Calculated properties

Q: What does DFT-HSE06 give for CuAl2-type FeGe<sub>2</sub>?
A: The density of states within about 0.4 eV of the Fermi energy is 0.259 states/eV per atom, the degree of spin polarisation around E<sub>F</sub> is 22.79 % and the maximum atom-resolved spin moment is 2.687 μB.
As measured, it has an ordered moment of 1.2 μB (for Fe).

Q: What does r2SCAN+SOC give for hexagonal Al<sub>3</sub>AuGe<sub>2</sub>Y<sub>3</sub>(10-10) (P-62m) (thickness t = 18.1 Å)?
A: The density of states within about 0.2 eV of the Fermi energy is 0.422 states/eV per atom.

Task: estimate the DFT-PBEsol result for Ga6NSbP2As2 (Pm).
Answer: volume per atom 20.5 Å3/atom

Task: estimate the DFT-PBEsol result for orthorhombic CuNi(100) (Pnma) (thickness t = 7.0 Å).
Answer: avg. NN distance r<sub>NN</sub> 2.415 Å, film thickness measured between the outermost atomic centers 5.294 Å and minimum nearest-neighbour distance 2.376 Å

Task: estimate the PET-OMat-S (machine-learned potential) result for Br substituting for Te in Cs2PdSeTe (Cm) (1 in 7).
Answer: substitutional energy -0.46 eV

Task: estimate the DFT-PBEsol result for orthorhombic CuK<sub>2</sub>S<sub>4</sub>V (Fddd).
Answer: E<sub>f</sub> -1.04 eV/atom

Q: What does DFT-r2SCAN give for a neutral P-on-Ge antisite defect in tetragonal CaGePRh<sub>2</sub> (I4mm) (25-atom cell, μ<sub>i</sub> = μ<sub>i</sub>(pure element))?
A: The E<sub>form</sub> is -0.28 eV.

Task: estimate the DFT-PBEsol result for a Ga dopant on a Cu site in orthorhombic Cu<sub>2</sub>S<sub>3</sub>Si (Cmc2<sub>1</sub>) (1 of 12 replaced).
Answer: substitutional energy 1.52 eV